Computed values

PBE+D3(BJ) gives wurtzite zinc oxide a volume of 12.2 Å³/atom. In the lab, ZnO (P63mc) shows a volume of 11.80 Å³/atom (diffraction).

PBE gives Y2Fe14Ga3C2 (space group C2/m, No. 12) a largest spin moment on one atom of 2.440 μB.

PET-OMat-S (machine-learned potential) gives CoPtPdRu (space group Pmmm) a shear modulus (Hill average) of 96.56 GPa, a Young's modulus (Hill average) of 250.2 GPa, a Poisson's ratio (Hill average) of 0.296, a longitudinal speed of sound in a polycrystal of 4.936 km/s, a transverse speed of sound in a polycrystal of 2.658 km/s and an elastic Debye temperature of 366.4 K.

PBEsol gives In5TlBi6 (space group P-4m2) a density of 9.642 g/cm³, a mean distance to the nearest neighbour of 3.144 Å, a lattice constant a of 4.942 Å, a lattice constant c of 14.33 Å and a mean distance from the Tl site to its 4 nearest neighbours of 3.172 Å.

MACE-MPA-0 (machine-learned potential) gives Co4NiSi10 (space group R-3m, No. 166) (remark: without LO-TO splitting) a highest zone-center phonon of 360 cm-1.

PBE predicts that Ga5AlP6 (space group Pm) (remark: doubtful) has an electron effective mass of 0.20 m_e.

PBEsol predicts that Cd5S3Se2 (space group R3m, No. 160) has a volume of 26.1 Å³/atom.

PBE gives Cu3AsS4 (space group P-43m, No. 215) a formation energy of 0.06 eV/atom. Experiment gives Cu3AsS4 (phase not stated) a formation enthalpy of -172.2 kJ/mol (298 K, EMF).

PBEsol predicts that Sr2MgGe2O7 (space group P-421m, No. 113) has a formation energy of -2.49 eV/atom.

PBEsol predicts that Ti2InC (space group P63/mmc, No. 194) (under 6 GPa pressure) has a change in volume of -3.856 %.

PBEsol gives SiGe (space group P3m1, No. 156) (biaxial ε∥ = +3%, (11-20) plane) a volume of 22.5 Å³/atom.

LDA predicts that Co3NiSi8 (space group C2/m, No. 12) (uniaxial strain ∥ [100]: +1%) has a density of states within about 0.4 eV of the Fermi level of 0.287 states/eV per atom.

rev-vdW-DF2 predicts that Hf2Si3C3Sn2 (space group R3m) has a density of 7.180 g/cm³, a mean distance to the nearest neighbour of 2.131 Å, a lattice constant a of 3.206 Å, a lattice constant c of 55.72 Å and a mean distance from the Hf site to its first shell of neighbours of 2.784 Å.

r2SCAN gives TaNbMn4 (space group F-43m, No. 216) a density of states within about 0.2 eV of the Fermi level of 0.759 states/eV per atom, a spin polarisation near the Fermi level of 30.14 % and a largest spin moment on one atom of 1.639 μB.

LDA predicts that Pt2PdNiSi4 (space group Pm, No. 6) has a density of states within about 0.2 eV of the Fermi level of 0.299 states/eV per atom.

PBE gives Ga2GeSiO7 (space group Cm) an electron effective mass of 0.32 m_e.

r2SCAN predicts that zincblende aluminum phosphide (space group F-43m, No. 216) (remark: without LO-TO splitting) has a highest zone-center phonon of 439 cm-1. In experiments on it, the zone-centre TO phonon is 54.5 meV (zincblende).

PBEsol predicts that scandium tantalate (space group Pmn21, No. 31) has a lattice constant a of 3.913 Å, a lattice constant b of 6.320 Å, a lattice constant c of 9.384 Å, a density of 4.149 g/cm³ and a mean distance to the nearest neighbour of 1.908 Å.

PET-OMAD-S (machine-learned potential) predicts that Pt2Pd2GeSi3 (space group Pm, No. 6) has a formation energy of -0.63 eV/atom.

PBE predicts that Ti3VSi3Ge (space group Pm, No. 6) (biaxial ε∥ = +1%, (010) plane) has a density of states within about 0.2 eV of the Fermi level of 0.628 states/eV per atom.

SevenNet-0 (machine-learned potential) gives GeBi2Te4 (space group I-4m2, No. 119) a volume of 34.5 Å³/atom. As measured, GeBi2Te4 (R-3m) has a volume of 29.61 Å³/atom (diffraction).

PET-OMat-S (machine-learned potential) predicts that PVO4 (space group Cmmm, No. 65) (biaxial ε∥ = +2.4%, (001) plane) has a volume of 9.5 Å³/atom. Experiment gives unstrained PVO4 (Cmcm) a volume of 10.65 Å³/atom (diffraction).

GFN1-xTB (tight binding) predicts that Si3Ge (space group P-4m2) has a bulk modulus of 81 GPa.

LDA predicts that ZnS (space group P63/mmc) has an energy relative to the R3m structure of 216.5 meV/atom.